* ordered Cs0.5Rb0.5O in Imm2, (100) face, 8.4 Å film: PBE+D3 (remark: doubtful: it includes the strain energy of another functional's geometry) E_surf 0.50 J m-2
* PdFe3 in Fm-3m, (110) face, 8.3 Å film: rVV10 (remark: doubtful: it includes the strain energy of another functional's geometry) E_surf 2.02 J m-2
* Pb5S4Se in Immm, (010) surface, 5.9 Å film: PBEsol ionization potential (IP) 4.35 eV
* zinc-blende GaN in F-43m, (110) surface, 6.4 Å film: r2SCAN theoretical band gap Eg 1.84 eV; vs lab value: bulk GaN (zincblende, F-43m): band gap = 3.23 eV (298 K)
* ZrTi2Ga4 in I4/mmm, Nb substituting for Zr, 1 in 4: r2SCAN average DOS within approximately ±0.4 eV of the Fermi level 0.584 states/eV per atom
* NbCr2Ga in Ama2: vdW-DF (remark: doubtful: it includes the strain energy of another functional's geometry) mixing energy relative to Cr3Ga and Nb3Ga in the Pm-3n structure 59.62 meV atom⁻¹
* CoNbO4 in C2/m, (100) face, 11.5 Å film: PBEsol (remark: doubtful: the cells may differ in a second way, such as a distortion that only some of them made, so their differences needn't come from the stated change) E_surf 1.58 J m-2
* Cs2Se3 in Cmc2_1: PBE unit-cell edge length a 8.124 Å, lattice parameter b 11.79 Å, lattice parameter c 8.518 Å, crystal density 4.092 g/cm3, nearest-neighbor distance averaged over all atoms 2.890 Å, mean bond length at the Cs site for 8-fold coordination 3.807 Å; vs lab value: a = 8.015, b = 11.406, c = 8.282 Å (diffraction, on the paper's own axes)
* nickel disilicide in P-3m1, (0001) face, 21.2 Å film: PBEsol nearest-neighbor distance averaged over all atoms 2.358 Å, height difference between the highest and lowest nuclei in the film 19.54 Å, smallest interatomic separation 2.319 Å
* Ti12BCSi4 in P-62m: PET-OMat-S (machine-learned potential) shear modulus (VRH average) 93.61 GPa, Hill Young's modulus EH 231.9 GPa, elastic tensor component C11 274.6 GPa, elastic tensor component C12 82.01 GPa, elastic tensor component C13 99.75 GPa, elastic tensor component C33 222.3 GPa
* Si3C in P3m1, (11-20) face, 10.1 Å film: LDA average DOS within approximately ±0.2 eV of the Fermi level 0.144 states/eV per atom
* ordered Sb2S0.5Te2.5 in P1, neutral antimony self-interstitial (Sb_i), 30-atom cell, from the pure elements: r2SCAN+D4 (remark: doubtful: it includes the strain energy of another functional's geometry) formation energy 1.74 eV
* ordered Ga0.5Al0.5As in Pmn2_1: HSE06@PBE theoretical band gap Eg 1.98 eV
* ordered RuGe0.5Si0.5 in P4/mmm, (110) face, 8.3 Å film: WC average DOS within approximately ±0.2 eV of the Fermi level 0.464 states/eV per atom
* KCo2In9 in P6/mmm, substitutional nickel impurity at the cobalt site (NiCo), 1 in 4: PBEsol (remark: doubtful) average DOS within approximately ±0.4 eV of the Fermi level 0.315 states/eV per atom
* cesium triiodide in Pnma, (001) face, 10.5 Å film: PBEsol ionization potential (IP) 5.96 eV
* 1T-hafnium diselenide: optB88-vdW average volume per atom 25.4 Å³ per atom
* HfZrTi2O8 in Imm2, substitutional aluminum impurity at the titanium site (AlTi) (site 2 of 2), 16.7% Al: mBJ theoretical energy gap between occupied and unoccupied states 0.000 eV
* TiVO4 in Cmmm: LDA unit-cell edge length a 6.375 Å, lattice parameter b 6.436 Å, lattice parameter c 2.849 Å, crystal density 4.625 g/cm3, nearest-neighbor distance averaged over all atoms 1.902 Å, smallest interatomic separation 1.894 Å
* Na3CaYSe4 in P-43m, substitutional lanthanum impurity at the yttrium site (LaY), 1 in 4: PBEsol unit-cell edge length a 6.512 Å, average of the 4 shortest interatomic distances from the doping site 2.913 Å, atomic volume change ΔΩ/Ω0 1.414 %
* Ge4Si3C in R3m, neutral germanium monovacancy (VGe) (site 4 of 4), 32-atom cell, from the pure elements: LDA (remark: doubtful: it includes the strain energy of another functional's geometry) formation energy 1.92 eV
* α-quartz BeF2 in P3121, (0001) surface, 8.7 Å film: r2SCAN+rVV10 (remark: doubtful: it includes the strain energy of another functional's geometry) E_surf 1.03 J m-2
* B2CSe in R3m, nanosheet, 3 layers: LDA (remark: doubtful) ionization potential (IP) 4.06 eV
* delafossite PdCoO2 in R-3m, (11-20) face, 4.3 Å film: PBE E_surf 1.49 J m-2
* ordered FeS0.5Se0.5 in P4mm, nanosheet, 4 layers: rev-vdW-DF2 (remark: doubtful) average DOS within approximately ±0.2 eV of the Fermi level 0.630 states/eV per atom
* β-silicon nitride in P6_3/m, (0001) face, 4.4 Å film: PBEsol ionization potential (IP) 5.89 eV
* CrPSe4 in C2/m, nanosheet, 1 layer: LDA theoretical band gap Eg 0.00 eV
* In2AlGaO6 in R3: PBE0 theoretical band gap Eg 4.21 eV
* cubic BAs in F-43m: PET-MAD-S 1.6 (machine-learned potential) average volume per atom 13.7 Å³ per atom; vs lab value: volume = 13.63 Å³/atom (diffraction)
* lithium orthozirconate in Cmcm: HSE06@PBE theoretical widest band gap in the vicinity of the Fermi level 6.108 eV, theoretical energy gap between occupied and unoccupied states 6.108 eV
* TiV2WO10 in Pmn21: HSE06 theoretical band gap Eg 2.59 eV
* O1-lithium titanium disulfide, neutral lithium self-interstitial (Li_i), 36-atom cell: RPBE average DOS within approximately ±0.4 eV of the Fermi level 0.437 states/eV per atom